HSE06 run on La2CF2 (P-3m1) finished: calculated direct gap Eg,dir = 1.598 eV
r2SCAN run on Rb2LaAgI6 (P-3m1), on the lattice of Cs2LaAgI6 finished: calculated direct gap Eg,dir = 2.937 eV
HSE12+SOC run on ordered CdS0.875Se0.125 (P3m1) finished: calculated direct gap Eg,dir = 1.891 eV
DD-r2SCANH run on ordered Mg0.4Cd0.2Zn0.4O (R-3m), +1.5% uniaxial strain along [1-100] finished: calculated direct gap Eg,dir = 3.967 eV
r2SCAN run on ordered Cd0.25Hg0.25Zn0.5Se (R3m) finished: calculated direct gap Eg,dir = 0.517 eV
r2SCANh run on Al3PSb2 (I-4m2), +0.5% biaxial strain in the (110) plane finished: calculated direct gap Eg,dir = 1.603 eV
HSE06 run on ZnGa2SeSTe2 (P1), -3% biaxial strain in the (100) plane, other dimensions held finished: calculated direct gap Eg,dir = 2.312 eV
HSE06 run on Ba3As2P4N8O6 (P-1), -2.4% uniaxial strain along [001] finished: calculated direct gap Eg,dir = 5.396 eV, energy difference ΔE with respect to the unstrained lattice = 3.916 meV per atom, axial stress under uniaxial loading (tensile positive) = -3.784 GPa
BEEF-vdW run on Sr2AlNbO6 (I4/m), +1.2% uniaxial strain along [110] (remark: doubtful) finished: calculated direct gap Eg,dir = 2.975 eV
rVV10 run on MgGeO3 (P2_1/m) finished: calculated direct gap Eg,dir = 2.791 eV; vs experiment: MgGeO3 (Pbca): optical gap = 5.68 eV (polycrystal, 295 K, diffuse reflectance)
HSE06 run on NaCa2AsO (P4/mmm), on the lattice of NaCa2SbO finished: calculated direct gap Eg,dir = 1.788 eV
N12-SX run on HfSnPt2Se8 (P2/m), +1.2% uniaxial strain along [100] finished: calculated direct gap Eg,dir = 1.408 eV